First-principles data

ordered W₀.₅Mo₀.₅Se₂ (space group P6̄m2), (0001) biaxial strain, ε = +1.2%
functional: PBE+D3(BJ)
remark: without LO-TO splitting
maximum zone-center phonon frequency (no LO-TO splitting): 345 cm-1

Ge2S3Te (space group R-3m)
functional: SevenNet-l3i5 (machine-learned potential)
remark: without LO-TO splitting
maximum zone-center phonon frequency (no LO-TO splitting): 306 cm-1

VWO5 (space group Amm2)
functional: CHGNet 0.3.0 (machine-learned potential)
remark: without LO-TO splitting
maximum zone-center phonon frequency (no LO-TO splitting): 761 cm-1

ordered Ge₀.₃₇₅Si₀.₆₂₅ (space group Pmm2), under biaxial strain of +3% in the (001) plane, other dimensions fixed
functional: GGA-PBEsol
remark: without LO-TO splitting
maximum zone-center phonon frequency (no LO-TO splitting): 453 cm-1

Ca₂ZrGeO₆ (space group Amm2)
functional: GGA-PBEsol
remark: without LO-TO splitting
maximum zone-center phonon frequency (no LO-TO splitting): 813 cm-1

Sn₂SbI (space group P6̄m2)
functional: GGA-PBEsol
remark: without LO-TO splitting
maximum zone-center phonon frequency (no LO-TO splitting): 141 cm-1

niobium arsenide NbAs (space group P6̄m2)
functional: PET-MAD-S 1.6 (machine-learned potential)
remark: without LO-TO splitting
maximum zone-center phonon frequency (no LO-TO splitting): 275 cm-1
experiment: NbAs (non-centrosymmetric body-centred tetragonal (NbAs type), I41md): highest zone-centre phonon 268.2 cm⁻¹ (single crystal, 300 K, polarized micro-Raman)

YAgTi2O6 (space group I-42m)
functional: GGA-PBE
remark: without LO-TO splitting
maximum zone-center phonon frequency (no LO-TO splitting): 772 cm-1

YH₂Cl (space group P6/mmm)
functional: GGA-PBEsol
remark: without LO-TO splitting
maximum zone-center phonon frequency (no LO-TO splitting): 1339 cm-1

Zn2PBr (space group R3m)
functional: DFT-LDA
remark: without LO-TO splitting
maximum zone-center phonon frequency (no LO-TO splitting): 362 cm-1

calcium fluoride CaF₂ (space group Fm3̄m), uniaxial [110] strain of +1.5%, laterally clamped
functional: r2SCAN meta-GGA
remark: without LO-TO splitting
maximum zone-center phonon frequency (no LO-TO splitting): 324 cm-1
experiment: unstrained CaF2 (fluorite, Fm-3m): highest zone-centre phonon 320 cm⁻¹ (Raman spectroscopy)

lithium bismuth arsenide Li₆BiAs (space group P4/mmm)
functional: GGA-PBE
remark: without LO-TO splitting
maximum zone-center phonon frequency (no LO-TO splitting): 399 cm-1

MgSiAs₂O₈ (space group Amm2)
functional: MACE-MPA-0+D3(BJ) (machine-learned potential)
remark: without LO-TO splitting
maximum zone-center phonon frequency (no LO-TO splitting): 966 cm-1

indium gallium aluminum antimonide In₂GaAlSb₄ (space group P3m1)
functional: PET-MAD-S 1.6 (machine-learned potential)
remark: without LO-TO splitting
maximum zone-center phonon frequency (no LO-TO splitting): 313 cm-1

scandium bismuth gallium oxide ScBiGa₂O₆ (space group R3)
functional: BLYP
remark: without LO-TO splitting
maximum zone-center phonon frequency (no LO-TO splitting): 579 cm-1

rocksalt HfN (space group Fm3̄m)
functional: GGA-PBEsol
remark: without LO-TO splitting
maximum zone-center phonon frequency (no LO-TO splitting): 511 cm-1